Q: What does SevenNet-l3i5 (machine-learned potential) give for terbium monotelluride (TbTe) (I4/mmm) (remark: not the ground state)?
A: The cell volume per atom is 29.5 Å³/atom.
Experimentally, TbTe (Fm-3m) has a volume of 28.40 Å³/atom (diffraction).